Simulation summary

Pb2BiInS5 [Cmc21]
functional: GAM
remark: doubtful: it relaxed to a cell whose proportions differ from the given one's by over 8%
average electron effective mass: 0.33 m_0

α-Sn [Fd-3m]
functional: hybrid DFT (HSE06)
mean atomic volume: 35.2 A^3/atom
observed: volume 34.19 Å³/atom (diffraction)

PbCuAsO4 [P-1], biaxially strained by -1.5% in the (001) plane
functional: hybrid DFT (HSE06)
calculated band gap: 3.36 eV

ZnSrOTe [P63mc], biaxially strained by +1.5% in the (10-10) plane
functional: DFT (r2SCAN)
lowest optical-branch frequency at the BZ center (negative for an imaginary mode): 37.40 1/cm
direction-averaged optical dielectric constant: 5.421
static refractive index n(0) averaged over directions: 2.328